CeMoO4Cl in Pc / MS2 / net moment: 0.14 μB/atom
C49 zirconium disilicide / HSEsol / energy of formation: -0.76 eV/atom; vs measured: formation enthalpy = -0.549 eV/atom (C49, 298 K)
CdSiP2 in I-42d / B3LYP / elastic constant C33: 105 GPa / elastic constant C44: 58.6 GPa / elastic constant C66: 54.7 GPa
CaC2-type barium dicarbide / revPBE / volume: 24.0 Å³/atom
cubic europium(II) titanate / vdW-DF-cx / bulk modulus: 190 GPa; vs measured: bulk modulus = 180.9 GPa (cubic perovskite, powder, 300 K, high-pressure x-ray diffraction)
cubic calcium difluoride / PBEsol / volume: 13.2 Å³/atom; vs measured: volume = 13.59 Å³/atom (diffraction)
PtSe2 (platinum(IV) selenide) in P-3m1 / PBE (remark: it relaxed far from the starting structure; the highest of several in any direction) / LO phonon at Γ: 222 cm⁻¹
alpha-VIr in Cmmm / PBE / energy of formation: -0.53 eV/atom
HT-lithium cobalt dioxide, geometry: r2SCAN+U / QSGW with the vertex / computed band gap: 3.40 eV
spessartine (Mn3Al2Si3O12) / PBE0 / bulk modulus: 177 GPa; vs measured: bulk modulus = 174 GPa (spessartine, 298 K)
FeBr2 in P-3m1 / vdW-DF-cx (remark: in its own antiferromagnetic order) / net moment: 0.00 μB/atom; vs measured: saturation moment per atom = 1.416 μB (in a saturating field, 4.2 K, magnetization above the metamagnetic transition at 3.15 T)
AlTi4N3 (aluminum titanium nitride) in P6_3/mmc / optB86b-vdW / volume: 11.2 Å³/atom; vs measured: volume = 11.33 Å³/atom (diffraction)